Within r2SCAN meta-GGA, palladium monogermanide [I-4m2] is found to have a calculated band gap of 0.00 eV.
Within GGA-PBE, ordered Ge0.8Sn0.2S0.6Te0.4 [I4mm] is found to have a formation energy of -0.13 eV per atom.
AgLiTa2O6 [Cmmm] (at 4 GPa) was studied in vdW-DF, where its electron effective mass equals 0.43 electron masses.
Within SCAN, Ta3NbCN3 [Cm] (remark: doubtful: it includes the strain energy of another functional's geometry) is found to have a formation energy of -0.66 eV per atom.
Mo [Im-3m] was studied in r2SCAN meta-GGA, where its elastic constant C44 equals 105.0 GPa, its Poisson's ratio (Hill average) equals 0.300, its longitudinal speed of sound in a polycrystal equals 6.574 km/s, its transverse speed of sound in a polycrystal equals 3.513 km/s and its elastic Debye temperature equals 467.1 K. Experimentally, Mo (Im-3m) has a C44 of 109.2 GPa (single crystal, 273 K), a Poisson's ratio of 0.293 (fiber), a longitudinal speed of sound of 6370 m/s (bcc, 298 K), a transverse speed of sound of 3.487 km/s (298 K, quasi-isotropic) and a Debye temperature of 474 K (from the elastic constants, on a single crystal).
LaBiGa2O6 [P4/mmm] was studied in GGA-PBE, where its density equals 8.104 g/cm³, its mean distance to the nearest neighbour equals 2.114 Å, its lattice constant a equals 3.912 Å, its lattice constant c equals 7.811 Å and its mean distance from the Bi site to its 12 nearest neighbours equals 2.769 Å.
SnGe2Te3 [Cm] was studied in HSE06@PBE, where its calculated smallest direct gap equals 0.759 eV.
ordered Ge1.5Si1.5N4 [Imm2] was studied in GGA-PBE, where its lattice constant a equals 5.679 Å, its lattice constant b equals 5.703 Å, its lattice constant c equals 8.052 Å, its density equals 5.275 g/cm³, its mean distance to the nearest neighbour equals 1.869 Å and its shortest distance from N to its first shell of neighbours equals 1.804 Å.
Zr3S [P6_322] was studied in GGA-PBEsol, where its formation energy equals -0.87 eV per atom.
ordered Hg0.125Zn0.875Se0.125Te0.875 [Pm] was studied in r2SCAN meta-GGA, where its formation energy equals -0.52 eV per atom.
Within PET-OMat-S (machine-learned potential), GdScIr4 [F-43m] is found to have a formation energy of -0.76 eV per atom.
Within GGA-PBE, 4H-zinc monosulfide (+1.2% biaxial strain in the (0001) plane) (remark: without LO-TO splitting) is found to have a highest zone-center phonon of 320 cm⁻¹. In experiments on unstrained ZnS (F-43m), the highest zone-centre phonon is 277 cm⁻¹ (Raman scattering at room temperature).
cubic perovskite cadmium hafnate was studied in GGA-PBEsol, where its volume equals 13.4 Å³ per atom.
LiCaP [P-62m] (+2% biaxial strain in the (0001) plane) was studied in GGA-PBEsol, where its electron effective mass equals 0.36 electron masses.
Within vdW-DF-cx, KTlAl2F8 [Cmmm] is found to have a formation energy of -3.40 eV per atom.
cesium trichlorocobaltate(II) [P6_3/mmc] (at 1 GPa) was studied in GGA-PBEsol, where its volume equals 24.1 Å³ per atom. As measured, CsCoCl3 (P63/mmc) at ambient pressure has a volume of 27.09 Å³/atom (diffraction).
Pb2HfSnO6 [P4/mmm] (at 10 GPa) was studied in r2SCAN meta-GGA, where its lattice constant a equals 4.041 Å, its lattice constant c equals 8.028 Å, its density equals 10.23 g/cm³, its mean distance to the nearest neighbour equals 2.175 Å, its shortest distance from Hf to its first shell of neighbours equals 2.021 Å and its longest distance from Hf to its first shell of neighbours equals 2.021 Å.
Within RPBE, CoAl2 [I4/mmm] is found to have a density of states within about 0.2 eV of the Fermi level of 0.520 states/eV per atom, a mean Fermi velocity of 3.034 10⁵ m/s, a shear modulus (Hill average) of 64.43 GPa, a Young's modulus (Hill average) of 168.1 GPa and a Poisson's ratio (Hill average) of 0.305.
ordered Al0.5Ga0.5N [P4/mmm] (+1% uniaxial strain along [110]) was studied in GGA-PBEsol, where its energy relative to the unstrained cell equals 0.742 meV/atom and its uniaxial stress, positive in tension equals 2.741 GPa.
Within GGA-PBE, NiCu [I41/amd] (+2.25% biaxial strain in the (001) plane, other dimensions held) is found to have a mean distance to the nearest neighbour of 2.543 Å, a shortest distance from Ni to its first shell of neighbours of 2.543 Å and a longest distance from Ni to its first shell of neighbours of 2.585 Å.
Within WC, a two-dimensional structure of BiAsTa2O4S4 (on the lattice of BiPTa2O4S4) is found to have a calculated band gap of 2.14 eV.
Within MACE-MPA-0 (machine-learned potential), ordered Ge0.5Si0.5O2 [Pmn2_1] is found to have a volume of 8.9 Å³ per atom.
K3TaNb2O9 [Cmmm] (-0.8% biaxial strain in the (001) plane) was studied in MACE-MPA-0 (machine-learned potential), where its energy relative to the unstrained cell equals 2.137 meV/atom and its mean in-plane stress, positive in tension equals -3.291 GPa.
coesite (silicon(IV) oxide) was studied in GGA-PBE, where its calculated band gap equals 6.33 eV. In experiments on SiO2 (quartz, P3121), the band gap is 9.0 eV (approximate).
Within GW (G0W0 from PBE), indium monophosphide is found to have a calculated smallest direct gap of 1.199 eV. In experiments on it, the band gap is 1.35 eV (sphalerite, at Γ).
BePbSTe [R3m] was studied in DFT-LDA, where its density equals 7.114 g/cm³, its mean distance to the nearest neighbour equals 2.336 Å, its lattice constant a equals 3.358 Å, its lattice constant c equals 26.96 Å and its mean distance from the Be site to its 3 nearest neighbours equals 2.045 Å.
Within r2SCAN meta-GGA, caesium hexafluoromanganate(IV) [Fm-3m] is found to have a magnetic moment of 0.33 μB per atom.
Within GGA-PBEsol, ordered Ga0.2Sc0.6Al0.2N [Cm] is found to have a hole mass (harmonic mean over directions) of 0.459 m_e.
ordered Ge0.375Si0.625 [Amm2] was studied in GGA-PBEsol (remark: doubtful: the gap is so narrow that the bands may be inverted), where its hole mass (harmonic mean over directions) equals 0.163 m_e.
A two-dimensional structure of SnBiSbTe4 (+3% biaxial strain in its plane) was studied in GGA-PBEsol, where its energy relative to the unstrained cell equals 12.28 meV/atom and its mean in-plane stress, positive in tension equals 2.675 N/m.
Ba2H3NO6 [P-62m] (+2% uniaxial strain along [0001]) was studied in HSE06@PBE, where its calculated band gap equals 4.51 eV.
Within GGA-PBEsol, ordered InGa0.5Al0.5O3 [Cm] (+4.5% shear strain between [100] and [010]) is found to have a hole mass (harmonic mean over directions) of 2.696 m_e, an energy relative to the unstrained cell of 3.367 meV/atom and a shear stress of 2.130 GPa.